Calculated properties

When MgCo6Si6 (P6/mmm) is calculated with PBE, the V/N is 12 Å^3/atom.
We ran r²SCAN on WOs2Si2 (P-3m1) and found that its V/N is 15 Å^3/atom.
When GdZnON (R-3m) is calculated with r2SCAN+rVV10, the V/N is 13 Å^3/atom.
We ran r2SCAN+rVV10 on Cd(OH)2·4H2O (P1) and found that its V/N is 8 Å^3/atom.
We ran PBE on Ho2HfO4Br2 (Ccce) and found that its V/N is 19 Å^3/atom.
When BaFeO4 (Pnma) is calculated with r2SCAN+U, the V/N is 15 Å^3/atom. When BaFeO4 (Pnma) is measured, the volume is 15.08 Å³/atom (diffraction).
We ran HSE06 on KTl3F6 (Fm-3m) and found that its V/N is 20 Å^3/atom.
We ran PBE0 on CaBeH4 (Cmcm) and found that its V/N is 11 Å^3/atom.
When Ti2RuOs4Ge3 (R-3m) is calculated with r²SCAN, the V/N is 14 Å^3/atom.
When Be2(CO3)F2 (P321) is calculated with r2SCAN+rVV10, the V/N is 9 Å^3/atom.
We ran r²SCAN on Cs2PbSn (Cmm2) and found that its V/N is 53 Å^3/atom.
We ran r²SCAN on MoB2 (P63/mmc) and found that its V/N is 9 Å^3/atom. Experimentally, MoB2 (P6/mmm) has a volume of 8.36 Å³/atom (diffraction).
When Ba2La2S5 (C2/m) is calculated with PBE, the V/N is 33 Å^3/atom.
We ran r²SCAN on RbPdAuCl4 (P21/c) and found that its V/N is 28 Å^3/atom.
When Cs2Tl2Al3F13 (P4/mmm) is calculated with r²SCAN, the V/N is 15 Å^3/atom.
When CsCo2Se2 (I4/mmm) is calculated with r2SCAN+rVV10, the V/N is 23 Å^3/atom.
When Na2Au3In (P63/mmc) is calculated with r²SCAN, the V/N is 21 Å^3/atom.
We ran r2SCAN+U on Rb2CoPdF6 (Fm-3m) and found that its V/N is 15 Å^3/atom.
When NaSrSb (P-62m) is calculated with r2SCAN+rVV10, the V/N is 31 Å^3/atom.
When Co5Pd (P-3m1) is calculated with r²SCAN, the V/N is 12 Å^3/atom.
When CrB2 (Fd-3m) is calculated with PBE, the V/N is 7 Å^3/atom. When CrB2 (P6/mmm) is measured, the volume is 7.82 Å³/atom (diffraction).
When La2Fe2Si2N (C2/m) is calculated with r²SCAN, the V/N is 18 Å^3/atom.
When BaOs2Si2 (I4/mmm) is calculated with r²SCAN, the V/N is 20 Å^3/atom.
When SrCo2H7 (Cmmm) is calculated with r²SCAN, the V/N is 8 Å^3/atom.
We ran r²SCAN on Na3Fe2CuAs3 (Cmme) and found that its V/N is 19 Å^3/atom.
When YIr2BeB2 (Cmmm) is calculated with r²SCAN, the V/N is 12 Å^3/atom.
When Ni3ZnB (Pm-3m) is calculated with r²SCAN, the V/N is 11 Å^3/atom.
When Ag2TeS3 (Cc) is calculated with r2SCAN+rVV10, the V/N is 23 Å^3/atom. When it is measured, the volume is 22.90 Å³/atom (diffraction).
We ran r²SCAN on Na2MnP (Cmcm) and found that its V/N is 24 Å^3/atom.
We ran PBE on VNiAs (Pnma) and found that its V/N is 13 Å^3/atom.
When YbIrSn (P-62m) is calculated with r²SCAN, the V/N is 21 Å^3/atom.
We ran r2SCAN+U on Li3Mn2(PO4)3 (P-1) and found that its V/N is 11 Å^3/atom.